DFT results

Li₃Pr₂Mg₅Bi₆ [R3m] by the learned potential PET-OMat, at its own relaxed structure and not DFT's -> MLIP-relaxed volume 28.87 Å³ per atom, formation energy from a machine learning potential at its own optimized geometries -0.403 eV atom⁻¹, machine-learned force field energy above the hull of competing phases at MLFF-optimised geometries 82 meV/atom
CoNiAl₂ [P4/mmm] by r²SCAN -> net magnetization 0.26 μB per atom
cobalt chloride [Fd3̄m] by r²SCAN+U -> calculated smallest valence-to-conduction band separation at the same k-point 3.22 eV; vs experiment: CoCl2 (R-3m): optical gap = 3.35 eV (single crystal, charge-transfer absorption edge)
sodium gallium hydride [I4̄] by HSE -> calculated energy gap 5.94 eV
NeCoF₃ [I4/mcm] by r²SCAN+U -> enthalpy of formation -1.68 eV atom⁻¹
PCl5 [I4/m] by r²SCAN+D4 -> net magnetization 0.00 μB per atom
EuCo₂Al₉ [P6/mmm] by GGA-PBE -> enthalpy of formation -0.41 eV atom⁻¹
TaMoO₄ [C2/m] by r²SCAN -> mean atomic volume 11.6 Å³ per atom
FeOCl·2H₂O [Pmmn] by r²SCAN+U+rVV10 -> density 2.60 g/cm³, energy above the lowest-energy combination of other phases 109 meV/atom
Ta₅Nb₅B₇C₃ [Amm2] by GGA-PBE -> net magnetization 0.00 μB per atom
Ti₂Ta₃C₄S [P3̄m1] by r²SCAN+rVV10 -> net magnetization 0.00 μB per atom
MgBeH₄ [C222₁] by r²SCANh -> mean atomic volume 10.3 Å³ per atom
ScMg₂H₆ [I4/mmm] by GGA-PBE -> enthalpy of formation -0.28 eV atom⁻¹
BaNiP₂ [Cmcm] by r²SCAN -> mean atomic volume 22.1 Å³ per atom
1T'''-molybdenum disulfide [P31m] by r²SCAN+D4 -> static k value 23.8; vs experiment: MoS2 (2H, P63/mmc): static permittivity = 6.28 (along c, infrared reflectivity)
KMnF4 [R-3] by r²SCAN+U -> mean atomic volume 15.2 Å³ per atom; vs experiment: KMnF4 (P21/c): volume = 14.23 Å³/atom (diffraction)